Calculated properties

1. MgCoNi intermetallic in Amm2: PBE largest local spin magnetic moment μ_spin 1.420 μB
2. Ge3N4 in I-43d, +0.75% biaxial strain in the (111) plane: PBE calculated minimum direct band gap 1.829 eV
3. hafnium zirconium niobium oxide HfZrNb2O8 in P2/m: MACE-MPA-0 (machine-learned potential) average volume per atom 10.9 Å^3/atom
4. niobium vanadium carbide NbVC2 in R3m, using the NbSiC2 cell parameters: PBEsol calculated electronic band gap 0.00 eV
5. iron nickel oxide FeNiO2 in P3m1, biaxially strained by -3.6% in the (0001) plane: PBE (remark: doubtful) electronic DOS in a window of about ±0.4 eV centered on the Fermi energy 1.124 states/eV per atom, spin polarization around the Fermi energy -39.45 %, largest local spin magnetic moment μ_spin 3.439 μB, energy difference ΔE with respect to the unstrained lattice 34.37 meV/atom
6. ordered W0.5Mo0.5O3 in Pmm2, +1.5% axial strain in the [100] direction: PBE largest W–ligand distance in the first coordination shell 1.930 Å, avg. transverse strain εT -0.411 %
7. 2H-barium manganite in P6_3/mmc: PBEsol (remark: not the ground state) average volume per atom 13.5 Å^3/atom; vs experiment: volume 13.54 Å³/atom (diffraction)
8. Lu2Si3O9 in P6_3/mcm: LDA average volume per atom 12.6 Å^3/atom
9. cesium indium bismuth fluoride Cs2InBiF6 in Fm-3m: PBE0 calculated minimum direct band gap 2.938 eV
10. AlAgCu in Imma: rev-vdW-DF2 electronic DOS in a window of about ±0.2 eV centered on the Fermi energy 0.264 states/eV per atom
11. strontium calcium tantalum oxide SrCaTa2O6 in Imm2: r2SCAN+rVV10 (remark: doubtful: it includes the strain energy of another functional's geometry) formation energy -3.17 eV/atom
12. vanadium platinum selenide VPtSe4 in C2/m, biaxially strained by +1.2% in the (100) plane: PBE+D3(BJ) electronic DOS in a window of about ±0.2 eV centered on the Fermi energy 0.412 states/eV per atom, spin polarization around the Fermi energy 62.31 %, largest local spin magnetic moment μ_spin 1.331 μB, energy difference ΔE with respect to the unstrained lattice 2.227 meV/atom, average in-plane normal stress (+ tensile, − compressive) 1.482 GPa
13. InSe, sheet, -0.8% uniaxial strain in its plane, at right angles to a shortest lattice vector: HSE06@PBE E_vac − E_VBM 6.37 eV
14. La3In intermetallic in P6_3/mmc, biaxially strained by -2.4% in the (10-10) plane: PET-OMat-S (machine-learned potential) average volume per atom 32.3 Å^3/atom; vs experiment: unstrained La3In (Pm-3m): volume 32.88 Å³/atom (diffraction)
15. TaNbRu5Pt intermetallic in Pmm2, biaxially strained by -1% in the (001) plane: PBEsol average volume per atom 14.3 Å^3/atom
16. ordered Sn0.5Ge0.5Te in P4/mmm, biaxially strained by +2% in the (001) plane: r²SCAN unit-cell edge length a 4.459 Å, unit-cell edge length c 6.178 Å, density ρ 6.037 g/cc, mean nearest-neighbour distance 3.089 Å, minimum first-shell distance around Te 3.089 Å, largest Te–ligand distance in the first coordination shell 3.153 Å
17. GeSn2C3 in C2/m: optB86b-vdW electronic DOS in a window of about ±0.4 eV centered on the Fermi energy 0.300 states/eV per atom
18. lanthanum yttrium tantalum oxide La2YTaO7 in Cmmm: MACE-MPA-0 (machine-learned potential) GH 71.73 GPa, Hill Young's modulus EH 183.8 GPa
19. full-Heusler AlFeCo2: LDA net spin moment 1.21 μB per atom; vs experiment: saturation moment per atom 1.323 μB (L2_1 Heusler, partly disordered, SQUID magnetometry)
20. cadmium zinc sulfide Cd2ZnS3 in I-4m2: PBEsol calculated electronic band gap 1.22 eV
21. LiF (lithium fluoride) in Pm-3m: TPSS (remark: doubtful: it includes the strain energy of another functional's geometry) energy difference ΔE vs. the rock salt (B1) structure 291.6 meV/atom
22. LiSbSe2, sheet, +1% biaxial strain in its plane: PBEsol energy difference ΔE with respect to the unstrained lattice 1.816 meV/atom, avg. in-plane σ2D (tension > 0) 1.501 N/m
23. rock-salt AgBr in Fm-3m: GFN1-xTB (tight binding) stiffness matrix element C44 6.21 GPa, Hill-averaged Poisson ratio 0.407, isotropic aggregate VP 3.341 km/s, vt (polycrystal) 1.322 km/s, ΘD (elastic) 152.2 K; vs experiment: C44 7.24 GPa (NaCl type, single crystal, 300 K, adiabatic), Poisson's ratio 0.398 (rock salt, 298 K, Hill average of single-crystal constants, ultrasonic pulse), longitudinal speed of sound 3.06 km/s (low temperature, LA phonon velocity near zone centre), Debye temperature 144 K (298 K, calorimetric, fitted to room-temperature data)
24. hexagonal lithium zinc antimonide, under an applied pressure of 1.5 GPa: r2SCAN+rVV10 calculated minimum direct band gap 0.839 eV